Simulation summary

Within DFT (LDA), Ge$_{2}$ZrHfO$_{6}$ (Pmm2) (remark: doubtful: it includes the strain energy of another functional's geometry) is found to have an enthalpy of formation of -2.68 eV atom⁻¹.
LaLuO$_{3}$ (P3m1) was studied in MACE-MPA-0 (machine-learned potential), where its cell volume per atom equals 14.6 A^3/atom.
Within WC, metacinnabar (HgS) is found to have a calculated bandgap energy of 0.00 eV. When HgS (F-43m) is measured, the optical gap is 0.54 eV (film, absorption edge from transmission and reflection).
Within DFT (PBEsol), ZrTiPd$_{2}$Si$_{4}$ (Pm) ((100)-plane biaxial strain: -1%) is found to have a density of electronic states g(E) within roughly 0.2 eV on either side of the Fermi level of 0.309 states/eV per atom, an E(ε) − E(0) of 1.836 meV per atom and a ⟨σ$_{∥}$⟩ (tension positive) of -1.750 GPa.
Within revPBE, Sc$_{5}$Al$_{3}$N$_{8}$ (P2/m) (Pm configuration, 54% heteroatomic pairs) (remark: doubtful: it includes the strain energy of another functional's geometry) is found to have a relative energy taking the Pm atomic ordering with 33% unlike-species pairs as zero of 49.60 meV per atom.
Within DFT (PBEsol), ZrMoN2 (P-3m1) (remark: doubtful: it includes the strain energy of another functional's geometry) is found to have an enthalpy of formation of -1.04 eV atom⁻¹.
Within DFT (PBEsol), SrSnF$_{4}$ (R$\bar{3}$m) is found to have a lattice constant a of 4.094 Å, a unit-cell parameter c of 19.92 Å, a mass density of 4.864 g/cc and an avg. NN distance r$_{NN}$ of 2.496 Å.
Within LDA (VWN), CuO (P63mc) is found to have a calculated bandgap energy of 0.00 eV.
Within DFT (PBEsol), SiGe (Pmma) (P = 1.5 GPa) is found to have a maximum first-shell bond length around silicon of 2.393 Å and a (V − V$_{0}$)/V$_{0}$ of -1.741 %.
Within rVV10, orthorhombic FeSe (Cmme) (+1.5% (001) biaxial strain, out-of-plane dimension fixed) is found to have a magnetic moment per atom of 0.00 Bohr magnetons per atom.
NbRe$_{3}$S$_{6}$Se$_{2}$ (P3m1) was studied in r2SCAN+D3(BJ)-ATM (remark: doubtful), where its largest atomic spin magnetic moment equals 0.626 Bohr magnetons.
Within DFT (PBE), rock-salt CrN (remark: not the ground state; without LO-TO splitting) is found to have a top zone-centre optical mode of 224 cm⁻¹. Experiment gives CrN (Fm-3m) a highest zone-centre phonon of 403 cm⁻¹ (film, 300 K, far-infrared ellipsometry).
Within PBE+D3, MgSiO3 (Imm2) (started as Imm2) is found to have a conduction-band effective mass of 0.36 m₀.
Within DFT (PBEsol), Ba2ScTaO6 (P4/mmm) is found to have an enthalpy of formation of -3.27 eV atom⁻¹.
hcp Rb (P63/mmc) was studied in DFT (PBEsol) (remark: without LO-TO splitting), where its top zone-centre optical mode equals 48 cm⁻¹.
ZrTiS3Se (P3m1) was studied in PBE+D3(BJ), where its lattice constant a equals 3.535 Å, its unit-cell parameter c equals 11.45 Å, its mass density equals 4.213 g/cc and its avg. NN distance r$_{NN}$ equals 2.506 Å.
Ta$_{2}$Nb$_{4}$CN$_{2}$ (C2) (+0.5% uniaxial deformation along [001]) was studied in DFT (r2SCAN), where its lattice constant a equals 5.329 Å, its cell length b equals 9.234 Å, its unit-cell parameter c equals 4.972 Å, its mass density equals 10.50 g/cc, its avg. NN distance r$_{NN}$ equals 2.166 Å and its smallest first-neighbour distance of niobium equals 2.170 Å.
YLuO$_{3}$ (P$\bar{3}$m1) was studied in optB88-vdW, where its conduction-band effective mass equals 0.84 m₀.
Cd3Zn3SSe5 (P3m1) was studied in PET-OMAD-S (machine-learned potential), where its incompressibility equals 57 GPa.
Hf$_{2}$TiVO$_{8}$ (Cmm2) was studied in MACE-MPA-0 (machine-learned potential), where its wavenumber of the lowest-lying optical phonon at the Brillouin zone centre (negative if imaginary) equals -154.1 cm⁻¹.
vacancy-ordered double perovskite Rb$_{2}$SnBr$_{6}$ (Fm$\bar{3}$m) was studied in DFT (r2SCAN), where its lattice constant a equals 10.76 Å, its mass density equals 4.104 g/cc and its avg. NN distance r$_{NN}$ equals 2.885 Å. In experiments on it, a = 10.6 Å (J1_1 (K2PtCl6 type), diffraction).
HfZrO$_{4}$ (P$\bar{4}$m2) was studied in SevenNet-l3i5 (machine-learned potential), where its cell volume per atom equals 11.5 A^3/atom.
Within DFT (PBE), Ti$_{3}$NbO$_{8}$ (P2/m) ((100)-plane biaxial strain: +1.5%) is found to have a cell volume per atom of 11.1 A^3/atom.
Dy$_{2}$FeSn$_{3}$ (P6$_{3}$/mmc) was studied in DFT (PBE), where its enthalpy of formation equals -0.32 eV atom⁻¹.
Within revPBE, ZrGe$_{2}$SiO$_{8}$ (Cmmm) ((001)-plane biaxial strain: +1.6%) is found to have a cell volume per atom of 10.7 A^3/atom.
Within PET-OMat-S (machine-learned potential), ZrIrCo$_{5}$Ge$_{6}$ (Cmm2) is found to have a wavenumber of the lowest-lying optical phonon at the Brillouin zone centre (negative if imaginary) of -117.9 cm⁻¹.
Within optB88-vdW, GaAl$_{5}$As$_{6}$ (Cm) is found to have a conduction-band effective mass of 0.12 m₀.
VSe$_{2}$ (P$\bar{3}$m1) (lattice fixed to that of SnSe$_{2}$) was studied in PBE+D3(BJ), where its wavenumber of the lowest-lying optical phonon at the Brillouin zone centre (negative if imaginary) equals -102.8 cm⁻¹.
Within DFT (LDA), TiHf$_{2}$NbO$_{8}$ (Cmm2) is found to have a cell volume per atom of 11.5 A^3/atom.
Within optB86b-vdW, antiperovskite Ca$_{3}$SnO (Pm$\bar{3}$m) ((001)-plane biaxial strain: -1.5%) is found to have a cell volume per atom of 21.6 A^3/atom. Measurements on unstrained Ca3SnO (Pm-3m) find a volume of 22.59 Å³/atom (diffraction).
Pd2In (P63/mmc) was studied in PET-MAD-S 1.6 (machine-learned potential), where its wavenumber of the lowest-lying optical phonon at the Brillouin zone centre (negative if imaginary) equals -33.20 cm⁻¹.
KNa$_{3}$Ga$_{6}$ (I4mm) (P = 1.5 GPa) was studied in PET-OMat-S (machine-learned potential), where its cell volume per atom equals 24.2 A^3/atom.